{"formula": "Ac1 Br8 Na1 Sn2", "sg": "P2/m, no. 10", "xc": "r²SCAN+rVV10", "theoretical band gap [eV]": 2.81}
{"formula": "HgB2C8N8", "sg": "P-3m1", "xc": "DFT-HSE06", "theoretical band gap [eV]": 6.38}
{"formula": "Cs2 O4 Sr1 Th1", "sg": "P2/m, no. 10", "xc": "DFT-HSE06", "theoretical band gap [eV]": 3.70}
{"formula": "Ag1 Cr3 O9", "sg": "C2221, no. 20", "xc": "r²SCAN+U", "theoretical band gap [eV]": 0.00}
{"formula": "Co1 Fe1 Gd1 Si2", "sg": "I-4m2, no. 119", "xc": "DFT-r2SCAN", "theoretical band gap [eV]": 0.00}
{"formula": "Mo1 S6 Ta3", "sg": "P6322, no. 182", "xc": "DFT-HSE06", "theoretical band gap [eV]": 0.00}
{"formula": "Ir1 Np1 O6 Sr1", "sg": "P-31c, no. 163", "xc": "DFT-r2SCAN", "theoretical band gap [eV]": 0.45}
{"formula": "LaCuSe2", "sg": "P2/m", "xc": "DFT-HSE06", "theoretical band gap [eV]": 1.83}
{"formula": "MnCoAs2", "sg": "Pnnm", "xc": "DFT-HSE06", "theoretical band gap [eV]": 0.00}
{"formula": "Cu2 Ni1 Te4", "sg": "Imma, no. 74", "xc": "DFT-HSE06", "theoretical band gap [eV]": 0.00}
{"formula": "Fe1 Ga3 Ge2 La3", "sg": "P-62m, no. 189", "xc": "DFT-r2SCAN", "theoretical band gap [eV]": 0.00}
{"formula": "Cu1 Pt3 Sr2 Zn4", "sg": "P-4m2, no. 115", "xc": "DFT-r2SCAN", "theoretical band gap [eV]": 0.00}
{"formula": "Br3 Cl4 H1 K8", "sg": "R-3m, no. 166", "xc": "DFT-HSE06", "theoretical band gap [eV]": 4.63}
{"formula": "ordered Mg0.5Zn0.5F2", "sg": "Pnc2, no. 30", "xc": "DFT-HSE06", "theoretical band gap [eV]": 7.31}
{"formula": "Rb3CuMg2Br9", "sg": "C2/m", "xc": "DFT-HSE06", "theoretical band gap [eV]": 1.24}
{"formula": "Bi1 La1 O4", "sg": "I41/a, no. 88", "xc": "GW (G0W0@r²SCAN)", "theoretical band gap [eV]": 2.94}
{"formula": "C2 Ca1 N2 S2", "sg": "C2/c, no. 15", "xc": "GW (G0W0@r²SCAN)", "theoretical band gap [eV]": 6.06}
{"formula": "PbCmV2O8", "sg": "I-4m2", "xc": "DFT-r2SCAN", "theoretical band gap [eV]": 0.00}
{"formula": "Ba2 Cd1 Np1 O6", "sg": "P21/c, no. 14", "xc": "DFT-HSE06", "theoretical band gap [eV]": 3.68}
{"formula": "Al2 Nb1 Zr3", "sg": "P-3m1, no. 164", "xc": "DFT-r2SCAN", "theoretical band gap [eV]": 0.00}
{"formula": "Ag1 K3 Te4", "sg": "Immm, no. 71", "xc": "DFT-HSE06", "theoretical band gap [eV]": 0.00}
{"formula": "In2 Nb1 Zr1", "sg": "P4/mmm, no. 123", "xc": "DFT-r2SCAN", "theoretical band gap [eV]": 0.00}
{"formula": "O6 Pb1 Ra1 Te1", "sg": "P312, no. 149", "xc": "DFT-r2SCAN", "theoretical band gap [eV]": 2.24}
{"formula": "SrTi8S16", "sg": "P-3m1", "xc": "r²SCAN+rVV10", "theoretical band gap [eV]": 0.00}
{"formula": "S4 Si1 Sr2", "sg": "P21/m, no. 11", "xc": "GW (G0W0@r²SCAN)", "theoretical band gap [eV]": 4.88, "experiment": "band gap 4.35 eV (monoclinic P21/m, powder, diffuse reflectance)"}
{"formula": "K1 Rb2 S4 U1", "sg": "P2/m, no. 10", "xc": "r²SCAN+rVV10", "theoretical band gap [eV]": 1.14}
{"formula": "SrPu4S8", "sg": "C2/m", "xc": "r²SCAN+rVV10", "theoretical band gap [eV]": 0.00}
{"formula": "C12H14N2O3", "sg": "P-1, no. 2", "xc": "DFT-HSE06", "theoretical band gap [eV]": 2.74}
{"formula": "Ca2 Cr1 O6 Ta1", "sg": "P21/m, no. 11", "xc": "DFT-HSE06", "theoretical band gap [eV]": 3.99}
{"formula": "FrAlBr4", "sg": "Pnma", "xc": "r²SCAN+rVV10", "theoretical band gap [eV]": 4.93}
{"formula": "Ge1 O4 Sr2", "sg": "Fddd, no. 70", "xc": "DFT-HSE06", "theoretical band gap [eV]": 5.23}
{"formula": "Ag1 Br6 Fe2 I2", "sg": "P-1, no. 2", "xc": "DFT-HSE06", "theoretical band gap [eV]": 1.10}